Crystal	Space group	System	expt.	Theory	Remark	Result
MgZnO2	R-3m	-4.5% biaxial strain parallel to (0001), zero out-of-plane strain	MgZnO2 (alloy, P63mc): band gap 4.5 eV (film)	BLYP	-	calculated smallest valence-to-conduction band gap at the same k-point 3.232 eV
SnGeSi14	P-42m	-	-	r²SCAN+rVV10+SOC	-	harmonic average of the effective mass of holes over crystal directions 0.204 mₑ
Bi2Se3	Pnma	at 3 gigapascals	Bi2Se3 (R-3m) at ambient pressure: hole mass 0.125 m_e	r²SCAN+rVV10	doubtful	harmonic average of the effective mass of holes over crystal directions 0.535 mₑ
zinc blende ZnTe	-	+1% biaxial strain parallel to (001), zero out-of-plane strain	-	GGA-PBEsol	-	E_strained − E_unstrained 1.425 meV atom⁻¹; mean in-plane stress (negative in compression) 1.081 GPa
LiYZnP2	Pmmm	-	-	PET-OMAD-S (machine-learned potential)	-	Hill shear modulus 43.72 GPa; VRH Young's modulus 111.0 GPa; Poisson's ratio (Hill) 0.270; longitudinal wave speed c_L in a polycrystal 5.510 km s⁻¹; transverse acoustic velocity v_T in polycrystalline form 3.093 km s⁻¹; Debye temperature from elastic constants 404.8 K
HfZrO4	P-4m2	uniaxial strain ε = +3% along [110]	-	GGA-PBEsol	doubtful	harmonic average of the effective mass of holes over crystal directions 1.440 mₑ
Co2AgPd	P2/m	spins alternating (100) planes	-	GGA-PBEsol	-	calculated bandgap 0.0 eV
1T-TiSe2	P-3m1	+1% biaxial strain in the (0001) plane	-	PBE+D3(BJ)	-	minimum optical phonon frequency ω_min at the Γ point (imaginary modes negative) 140.2 cm^-1
PbBi	P4/mmm	-	-	GGA-PBE	-	cell volume per atom 32 Å^3/atom
AgNi2Sn	F-43m	-	-	SCAN	-	cell volume per atom 14 Å^3/atom
C16 Zr2Fe	-	uniaxial strain ε = +1% along [100]	unstrained Zr2Fe (I4/mcm): volume 19.01 Å³/atom (diffraction)	PET-OMat-S (machine-learned potential)	-	cell volume per atom 19 Å^3/atom
TiSiC2	P3m1	+3.6% biaxial strain in the (0001) plane	-	GGA-PBE	-	low-frequency dielectric constant 19
rock salt AgCl	-	+2.4% biaxial strain parallel to (111), zero out-of-plane strain	-	MACE-MPA-0 (machine-learned potential)	-	minimum optical phonon frequency ω_min at the Γ point (imaginary modes negative) 60.92 cm^-1
PbAl2ZrO6	I-42m	-	-	GGA-PBEsol	-	ΔE_f -2.6 eV/atom
Fe2CoPt	Pmmm	-	-	PET-OMat-S (machine-learned potential)	doubtful: it relaxed to a cell whose proportions differ from the given one's by over 8%	K_0 185 GPa
TlGaTi2S6	Pmm2	-1.6% biaxial strain in the (001) plane	-	GGA-PBEsol	doubtful	cell volume per atom 23 Å^3/atom
GeSiO4	Pmn21	+1.6% biaxial strain in the (001) plane	-	rigid-ion Morse (force field)	-	cell volume per atom 9 Å^3/atom
rutile RuO2	-	-	-	GGA-PBE	-	D(E) averaged from about 0.2 eV below to about 0.2 eV above E_F 0.571 states/eV per atom
V2SnGeH2	Pmm2	-	-	PET-OMat-S (machine-learned potential)	-	minimum optical phonon frequency ω_min at the Γ point (imaginary modes negative) 92.34 cm^-1
MgSiO3	R3c	-	MgSiO3 (enstatite, Pbca): band gap 8.8 eV (300 K, normal-incidence specular reflectance)	GGA-PBE	-	calculated bandgap 5.0 eV
In2Ga3PSb4	R3m	-	-	PET-MAD-S 1.6 (machine-learned potential)	-	minimum optical phonon frequency ω_min at the Γ point (imaginary modes negative) 29.31 cm^-1
cubic PbTiO3	Pm-3m	-	PbTiO3 (P4mm): volume 12.68 Å³/atom (298 K, diffraction)	revTPSS	-	cell volume per atom 12 Å^3/atom
NbWS4	Cm	uniaxial strain ε = +1.6% along [001]	-	GFN1-xTB (tight binding)	-	D(E) averaged from about 0.2 eV below to about 0.2 eV above E_F 0.720 states/eV per atom; E_strained − E_unstrained 1.779 meV atom⁻¹; uniaxial stress σ (positive in tension) 2.165 GPa
CuRu3	R-3m	-	-	GGA-PBEsol	-	density ρ 11.65 g cm⁻³; ⟨d_NN⟩ 2.629 Å; lattice constant a 2.652 Å; c-axis lattice parameter 25.74 Å; mean distance between the ruthenium site and the 12 closest atoms 2.642 Å
YTaCu2Si4	P4mm	+1.6% biaxial strain in the (110) plane	-	GGA-PBEsol	-	D(E) averaged from about 0.2 eV below to about 0.2 eV above E_F 0.275 states/eV per atom; E_strained − E_unstrained 6.424 meV atom⁻¹; mean in-plane stress (negative in compression) 4.127 GPa
CoNiCu	Cm	-	-	EAM (force field)	-	K_0 147 GPa
W5GeSi9	Imm2	uniaxial strain ε = -1.2% along [010]	-	GGA-PBEsol	-	D(E) averaged from about 0.4 eV below to about 0.4 eV above E_F 0.146 states/eV per atom; E_strained − E_unstrained 2.454 meV atom⁻¹; uniaxial stress σ (positive in tension) -4.661 GPa
Ba2FeTaO6	P4/mmm	-	-	LAK	not the ground state	net magnetization 0.5 Bohr magnetons per atom
Cd5ZnS3Se3	P3m1	+0.5% biaxial strain in the (0001) plane	-	r²SCAN	-	lattice constant a 4.205 Å; c-axis lattice parameter 20.59 Å; density ρ 5.058 g cm⁻³; ⟨d_NN⟩ 2.534 Å; shortest Cd–neighbor distance in the first coordination shell 2.541 Å; maximum first-shell bond length around cadmium 2.657 Å
SnS2	-	two-dimensional (2D) nanosheet, uniaxial strain of +4% parallel to the shortest primitive vector	-	MACE-MPA-0 (machine-learned potential)	-	minimum optical phonon frequency ω_min at the Γ point (imaginary modes negative) 190.5 cm^-1
WC-type TaC	P-6m2	-	TaC (cubic face-centered, Fm-3m): formation enthalpy -34 kcal/mol	r²SCAN	doubtful: it includes the strain energy of another functional's geometry	ΔE_f -0.3 eV/atom
W3NbSi8	C2/m	-	-	GGA-PBEsol	-	cell volume per atom 14 Å^3/atom